DFT results

[r2SCAN] MgTiRhGa (space group F-43m, cubic) (remark: without LO-TO splitting): highest zone-center phonon frequency = 341 cm⁻¹
[SG4] ordered ZnS₀.₂Te₀.₈ (space group I-4, tetragonal): static dielectric constant = 11
[r2SCAN] MgHg4S4Se (space group R3m), -1.6% biaxial strain in the (0001) plane: lowest optical phonon at the zone centre (negative if imaginary) = 17.83 cm⁻¹
[TM] B1 indium mononitride (remark: doubtful: the gap is so narrow that the bands may be crossed or inverted): calculated smallest direct gap = 0.796 eV [experiment: InN (P63mc): band gap = 0.67 eV]
[LDA] LaCaNi₄In₂ (space group P-6m2, hexagonal): volume = 18 Å³ per atom
[PBEsol] BeHgCdSe3 (space group Imm2): bulk modulus = 59 GPa
[r2SCAN] ordered Si₀.₅Ge₀.₅ (space group P-6m2, hexagonal) (remark: without LO-TO splitting): highest zone-center phonon frequency = 489 cm⁻¹ [experiment: Si0.5Ge0.5 (diamond-type random alloy, Fd-3m): highest zone-centre phonon = 490 cm⁻¹ (film, 300 K, Raman scattering)]
[HSE06] BaAlGaSe₄ (space group Ama2, orthorhombic): calculated band gap = 3.4 eV
[r2SCAN] LiScPb₂O₆ (space group R3, rhombohedral), +0.8% strain applied along the [11-20] axis: calculated smallest direct gap = 1.560 eV
[RPA@r2SCAN] WAuNi₂ (space group I-4m2, tetragonal): formation energy = 0.2 eV per atom
[r2SCAN] ZrV₂N₃ (space group P4/mmm, tetragonal), fixed ZrTi₂N₃ cell: density of states within about 0.4 eV of the Fermi level = 0.580 states/eV per atom, spin polarisation near the Fermi level = 60.27 %, largest spin moment on one atom = 1.736 μB
[r2SCAN] NaNiCl3 (space group R-3) (remark: doubtful): hole mass (harmonic mean over directions) = 3.558 m_e
[PBEsol+DMFT] CoSn₄ (space group Ccce, orthorhombic), fixed AuSn₄ cell: largest lasting moment of a d shell in the paramagnet = 0.218 μB, largest instantaneous moment of a d shell = 1.417 μB, mass enhancement of the quasiparticles = 1.248
[PBEsol] Ti₃Cu₄Si₂ (space group P-62m, hexagonal) (remark: without LO-TO splitting): highest zone-center phonon frequency = 389 cm⁻¹
[r2SCAN] potassium metaniobate (KNbO₃) (space group Amm2, orthorhombic): lattice constant a = 3.966 Å, lattice constant b = 5.715 Å, lattice constant c = 5.741 Å, density = 4.594 g/cm³, mean distance to the nearest neighbour = 2.071 Å, shortest distance from K to its first shell of neighbours = 2.742 Å [experiment: a = 4.007 Å (perovskite, on the paper's own axes), density = 4.621 g/cm³ (orthorhombic, single crystal)]
[HSE06+D3] LaPtI (space group P-3m1, trigonal), +1.5% (0001) biaxial strain: lattice constant a = 4.462 Å, lattice constant c = 11.51 Å, density = 7.715 g/cm³, mean distance to the nearest neighbour = 3.004 Å, shortest distance from Pt to its first shell of neighbours = 2.695 Å, longest distance from Pt to its first shell of neighbours = 2.990 Å
[PBEsol] SrPbCu₂As₂ (space group P-3m1, trigonal): volume = 21 Å³ per atom
[PBEsol] dilithium metasilicate (Li₂SiO₃) (space group Cc, monoclinic): volume = 10 Å³ per atom [experiment: Li2SiO3 (Cmc21): volume = 9.83 Å³/atom (298 K, diffraction)]
[r2SCAN] sodium nickel dioxide (NaNiO₂) (space group P2₁/c, monoclinic), shear strain of +3% between the [100] and [010] directions: lowest optical phonon at the zone centre (negative if imaginary) = 134.4 cm⁻¹
[HSE06] Ba₂RuGaO₆ (space group Fm-3m, cubic) (remark: not the ground state): largest spin moment on one atom = 1.787 μB
[r2SCAN] Ca2SSe (space group R-3m), +1.5% uniaxial strain along [0001], other dimensions held: mean distance to the nearest neighbour = 2.909 Å, shortest distance from Ca to its first shell of neighbours = 2.892 Å, longest distance from Ca to its first shell of neighbours = 2.961 Å
[MS-B86bl] SrCa3Hg2Ge2 (space group P-4m2): volume = 27 Å³ per atom
[r2SCAN] Sc₃Ni₂Zn (space group P4/mmm, tetragonal), -1.2% (100) biaxial strain: density of states within about 0.2 eV of the Fermi level = 0.586 states/eV per atom, energy relative to the unstrained cell = 2.614 meV/atom, mean in-plane stress, positive in tension = -2.051 GPa
[r2SCAN+D3(BJ)] NbMoSi₄ (space group C2/m, monoclinic): density of states within about 0.2 eV of the Fermi level = 0.262 states/eV per atom